SevenNet-l3i5 (machine-learned potential) run on RhPt2Ga2 (P-3m1) finished: V/N = 16.1 Å³ per atom
PET-OMat-S (machine-learned potential) run on Al3Ge2In3Sc3Sn (P-1, no. 2) finished: V/N = 20.4 Å³ per atom
DFT (PBEsol) run on AsCuNa2 (Cmcm, no. 63), uniaxially strained by -2% along [001] finished: V/N = 20.3 Å³ per atom
TPSSh run on BrIn (Cmcm, no. 63) finished: V/N = 32.2 Å³ per atom; vs measured: volume 32.67 Å³/atom (diffraction)
SG4 run on LiNi2P2 (I4/mmm, no. 139) finished: V/N = 12.6 Å³ per atom; vs measured: volume 13.04 Å³/atom (diffraction)
rigid-ion Morse (force field) run on BaO3Sn (Pnma, no. 62) (remark: doubtful: it relaxed to a cell whose proportions differ from the given one's by over 8%) finished: V/N = 18.1 Å³ per atom; vs measured: BaO3Sn (Pm-3m): volume 13.87 Å³/atom (diffraction)
TM run on Al2As2GaP (Imm2, no. 44) finished: V/N = 21.7 Å³ per atom
r2SCAN+SOC run on Ag2AuSrY2 (I4mm, no. 107) finished: V/N = 25.0 Å³ per atom
DFT (PBEsol) run on Cd4O3S (I-42m), at 12 GPa finished: V/N = 14.3 Å³ per atom
r2SCAN+D3(BJ) run on CdI2-type S2Si finished: V/N = 18.1 Å³ per atom; vs measured: S2Si (I-42d): volume 21.34 Å³/atom (diffraction)
HISS run on Pd2Ta (Immm, no. 71) finished: V/N = 15.5 Å³ per atom; vs measured: volume 15.36 Å³/atom (diffraction)
HISS run on Cd2SSeTeZn (Cc, no. 9) finished: V/N = 27.1 Å³ per atom